r2SCAN predicts that clinopyroxene NaInGe2O6 has an enthalpy of formation of -1.91 eV per atom.
r2SCAN predicts that CuAuSn2 (P-3m1) has an enthalpy of formation of -0.08 eV per atom.
r2SCAN predicts that CsCl-type rhodium aluminide has an enthalpy of formation of -1.17 eV per atom. In experiments on RhAl (Pm-3m), the formation enthalpy is -212.7 kJ/mol (powder, direct synthesis calorimetry).
r2SCAN gives Mg6AgGa2 (C2/m) an enthalpy of formation of -0.08 eV per atom.
r2SCAN+rVV10 gives C13H10BF2N3 (Cc) an enthalpy of formation of -0.30 eV per atom.
r2SCAN predicts that InGa4 (I4/mmm) has an enthalpy of formation of 0.05 eV per atom.
r2SCAN gives YRh2Pd3 (Cmmm) an enthalpy of formation of -0.42 eV per atom.
r2SCAN gives Mg3MnS4 (P2/c) an enthalpy of formation of -1.52 eV per atom.
r2SCAN+rVV10 gives (C2H6OS)(CHBr3) (Cc) an enthalpy of formation of -0.19 eV per atom.
r2SCAN predicts that MgInVS4 (Imma) has an enthalpy of formation of -1.15 eV per atom.
r2SCAN gives HfPd2Al5 (I4/mmm) an enthalpy of formation of -0.69 eV per atom.
r2SCAN predicts that CoGa4Al (I4/mcm) has an enthalpy of formation of -0.14 eV per atom.
r2SCAN+rVV10 gives Sr6Si2NCl (Fm-3m) an enthalpy of formation of -0.83 eV per atom.
r2SCAN gives Ni3Ag5 (Cmmm) an enthalpy of formation of 0.29 eV per atom.
r2SCAN predicts that Sc6CSe5 (C2/m) has an enthalpy of formation of -1.71 eV per atom.
r2SCAN+rVV10 gives C26H22N6S8 (P-1) an enthalpy of formation of 0.09 eV per atom.
r2SCAN gives CsW2O2F9 (P2/c) an enthalpy of formation of -2.92 eV per atom.
r2SCAN gives Li2Ca5F12 (C2/m) an enthalpy of formation of -3.95 eV per atom.
r2SCAN gives ScCuAl5 (P4/mmm) an enthalpy of formation of -0.31 eV per atom.
r2SCAN predicts that Mg2HfPd8 (C2/m) has an enthalpy of formation of -0.61 eV per atom.
r2SCAN gives Cu2HfGa (Fm-3m) an enthalpy of formation of -0.28 eV per atom.
r2SCAN+rVV10 gives LaCeSbBr2 (P3m1) an enthalpy of formation of -1.81 eV per atom.
r2SCAN+rVV10 gives ZrSn2F8 (C2/m) an enthalpy of formation of -3.15 eV per atom.
r2SCAN+rVV10 predicts that KTcH2Br8 (P-1) has an enthalpy of formation of -0.61 eV per atom.